With HSE06, we obtain for Al3In2P2As3 [Imm2] (on the lattice of Ga2Al3P2As3) a calculated band gap of 1.93 eV.
In experiments on unstrained Bi2O3 (P21/c), the band gap is 2.8 eV (approximate). With AM05, we obtain for α-bismuth(III) oxide [P2_1/c] (+1.5% biaxial strain in the (010) plane) a calculated band gap of 2.20 eV.
With LDA (VWN), we obtain for InAlO3 [R-3] a calculated band gap of 2.57 eV.
With PBEsol, we obtain for NbGaS2Se2 [P2/m] a calculated band gap of 0.00 eV.
Calculations on Zr2PbBaO6 [Pmm2] (-2% biaxial strain in the (001) plane) with PBEsol yield a calculated band gap of 3.58 eV.
With LDA, we obtain for Al4NiCo2Ir [Pmm2] a calculated band gap of 0.00 eV.
Calculations on a two-dimensional (2D) nanosheet of cuprous bromide (CuBr) with PBE yield a calculated band gap of 1.57 eV.
With HSE06, we obtain for a two-dimensional (2D) nanosheet of GaInSSe (-1.5% biaxial strain in its plane) a calculated band gap of 2.39 eV.
Calculations on LiScS2 [P3m1] (-1% biaxial strain in the (0001) plane) with vdW-DF yield a calculated band gap of 0.49 eV.
In the lab, GaN (2H, P63mc) shows a band gap of 3.44 eV (direct). With GW (G₀W₀@PBE), we obtain for gallium(III) nitride (GaN) [P6_3/mmc] a calculated band gap of 2.15 eV.
Experiment gives AlF3 (R-3c) at ambient pressure a band gap of 11.0 eV (approximate value). With LDA (VWN), we obtain for α-aluminium fluoride (at 8 GPa) a calculated band gap of 8.11 eV.
With r²SCAN+rVV10, we obtain for NiCo5 [P2/m] a calculated band gap of 0.00 eV.
With LDA, we obtain for GaInAsI [P-6m2] (remark: doubtful: it relaxed to a cell whose proportions differ from the given one's by over 8%) a calculated band gap of 0.00 eV.
With PBE, we obtain for AlCuRuW [Pmmm] (at 5 GPa) a calculated band gap of 0.00 eV.
Calculations on Pd5Pt3Ge8 [Pm] (-0.5% biaxial strain in the (100) plane) with PBE yield a calculated band gap of 0.00 eV.
With LDA, we obtain for In3BiO6 [R3] (-1% biaxial strain in the (0001) plane) a calculated band gap of 1.76 eV.
In experiments on CaF2 (Fm-3m), the band gap is 12.1 eV (bulk). Calculations on cotunnite-type calcium fluoride with HSE06@PBE yield a calculated band gap of 9.61 eV.
Calculations on AlSc3N4 [Pm] with optB86b-vdW yield a calculated band gap of 0.99 eV.
When unstrained Si3N4 (amorphous) is measured, the band gap is 5.0 eV (298 K). With PBE0@PBE, we obtain for β-silicon nitride (+1% biaxial strain in the (10-10) plane, other dimensions held) a calculated band gap of 6.29 eV.
With PBE0, we obtain for RbO3Cl [R3m] (-0.8% uniaxial strain along [1-100]) a calculated band gap of 7.78 eV.
Calculations on GaInY2O6 [R3] (at 12 GPa) with PBE0@PBE yield a calculated band gap of 5.51 eV.
As measured, unstrained NaBr (Fm-3m) has a band gap of 7.1 eV. With GW (G₀W₀@LDA), we obtain for rock-salt sodium bromide [Fm-3m] (+2.4% biaxial strain in the (001) plane) a calculated band gap of 6.38 eV.
With HSE06@PBE, we obtain for Ca2Br3Cl [Pm] (+2.4% uniaxial strain along [001]) a calculated band gap of 5.97 eV.
Calculations on SnInAg2 [P-6m2] (+1.5% uniaxial strain along [0001]) with PBEsol yield a calculated band gap of 0.00 eV.